Simulation summary

Within AM05, rhombohedral Ba4Pd4Li3AgZn4 (R3m, rhombohedral) is found to have a mean atomic volume of 24 Å³ per atom. Within SevenNet-l3i5+D3(BJ) (machine-learned potential), rhombohedral RbNaLiAsCl6 (R3, rhombohedral) is found to have a mean atomic volume of 28 Å³ per atom. monoclinic Ti8CoNi3 (C2/m, monoclinic) was studied in r²SCAN (remark: doubtful: a missing or small moment may come from starting with too little spin, or none), where its mean atomic volume equals 14 Å³ per atom. Within BEEF-vdW, monoclinic Ca2La2InSnGe4 (P2/m, monoclinic) is found to have a mean atomic volume of 26 Å³ per atom. tetragonal MgZr2Ir3 (P4/mmm, tetragonal) was studied in r²SCAN, where its mean atomic volume equals 17 Å³ per atom. Fe3Pd4Ni (I4/mmm) was studied in GGA-PBEsol, where its mean atomic volume equals 13 Å³ per atom. orthorhombic LaInPo2 (Amm2, orthorhombic) was studied in vdW-DF, where its mean atomic volume equals 37 Å³ per atom. orthorhombic ScSeCl (Pmmn, orthorhombic) was studied in PET-MAD-S 1.6+D3(BJ) (machine-learned potential), where its mean atomic volume equals 25 Å³ per atom. Within r²SCAN, monoclinic Sn2Pb2HgSe5 (Cm, monoclinic) (remark: doubtful: the cells may differ in a second way, such as a distortion that only some of them made, so their differences needn't come from the stated change) is found to have a mean atomic volume of 28 Å³ per atom. Within PET-MAD-S 1.6 (machine-learned potential), RuPd3Si3Ge (Pm) is found to have a mean atomic volume of 15 Å³ per atom. Within MACE-MPA-0 (machine-learned potential), Sc3CoIn2 (P4/mmm) is found to have a mean atomic volume of 20 Å³ per atom. Pt6SiGe (Cm) was studied in PET-OMat-S (machine-learned potential), where its mean atomic volume equals 15 Å³ per atom. tetragonal Li2AuSn2 (I41/amd, tetragonal) was studied in r²SCAN, where its mean atomic volume equals 21 Å³ per atom. Within PET-MAD-S 1.6+D3(BJ) (machine-learned potential), rhombohedral K3InF4 (R3m, rhombohedral) is found to have a mean atomic volume of 19 Å³ per atom. monoclinic InGa5Al2N2P6 (Cm, monoclinic) was studied in GGA-PBEsol, where its mean atomic volume equals 19 Å³ per atom. When PdSn4 (Ccce) is measured, the volume is 23.55 Å³/atom (diffraction). Within r²SCAN, orthorhombic PdSn4 (Ccce, orthorhombic) is found to have a mean atomic volume of 24 Å³ per atom. Within r²SCAN, orthorhombic IrRh4Cu2 (Imm2, orthorhombic) is found to have a mean atomic volume of 13 Å³ per atom. Within r²SCAN, antiperovskite Sr3NBi is found to have a mean atomic volume of 29 Å³ per atom. Within GGA-PBEsol, monoclinic TaTi2Si3 (P2/m, monoclinic) is found to have a mean atomic volume of 15 Å³ per atom. trigonal Ga3Al2SbN3As3 (P31m, trigonal) was studied in PET-MAD-S 1.6+D3(BJ) (machine-learned potential), where its mean atomic volume equals 17 Å³ per atom. In experiments on RbScS2 (R-3m), the volume is 23.98 Å³/atom (293 K, diffraction). rhombohedral RbScS2 (R3m, rhombohedral) was studied in MACE-MPA-0 (machine-learned potential), where its mean atomic volume equals 25 Å³ per atom. Within r²SCAN, orthorhombic Cd3S2Te (Fdd2, orthorhombic) is found to have a mean atomic volume of 28 Å³ per atom. Within MACE-MPA-0 (machine-learned potential), orthorhombic Sc3ZnN (Cmcm, orthorhombic) is found to have a mean atomic volume of 17 Å³ per atom. Within GGA-PBEsol, cubic NpO (Fm-3m, cubic) is found to have a mean atomic volume of 14 Å³ per atom. NbCo2Te3 (P21/m) was studied in r²SCAN+rVV10, where its mean atomic volume equals 23 Å³ per atom. Within MACE-MPA-0 (machine-learned potential), hexagonal ThNiAl (P-62m, hexagonal) is found to have a mean atomic volume of 19 Å³ per atom. Experimentally, NaMnCl3 (R-3) has a volume of 23.36 Å³/atom (diffraction). ilmenite-type NaMnCl3 was studied in r²SCAN+rVV10, where its mean atomic volume equals 23 Å³ per atom. monoclinic ordered MoP1.5As0.5 (Cm, monoclinic) was studied in GGA-PBEsol, where its mean atomic volume equals 15 Å³ per atom. Within r²SCAN, trigonal SrMg2Sb2O8 (P-3, trigonal) is found to have a mean atomic volume of 17 Å³ per atom. Within PET-MAD-S 1.6 (machine-learned potential), NbVRh2In (I4mm) is found to have a mean atomic volume of 16 Å³ per atom. monoclinic Fe2PdPtTe8 (C2/m, monoclinic) was studied in GGA-PBEsol, where its mean atomic volume equals 23 Å³ per atom. In3GaSe3S (Pmc21) was studied in r²SCAN+D3(BJ), where its mean atomic volume equals 28 Å³ per atom.